Calculated properties

Within PBEsol, digallium pentatelluride (I4/m) is found to have a calculated band gap E_g of 0.73 eV. Experiment gives Ga2Te5 (I4/m) a smallest direct gap of 1.36 eV (film, optical absorption corrected for scattering).
Within PBEsol, ordered TaW₀.₅Mo₁.₅ (Amm2) is found to have a longitudinal sound speed in the polycrystalline material of 5.351 km s⁻¹, a S-wave velocity of the polycrystalline material of 2.786 km s⁻¹ and a Debye temperature (elastic) of 367.8 K.
AuBr3 (P-1) was studied in rVV10, where its lowest q = 0 optical phonon frequency ν_opt (minus sign if imaginary) equals 42.86 cm⁻¹.
GdTaO4 (P2/c) (-1% biaxial strain in the (001) plane) was studied in r²SCAN0, where its max. atomic spin moment m_s equals 6.960 Bohr magnetons, its strain energy equals 2.312 meV atom⁻¹ and its direction-averaged in-plane stress σ_ip (positive for tension) equals -3.022 GPa.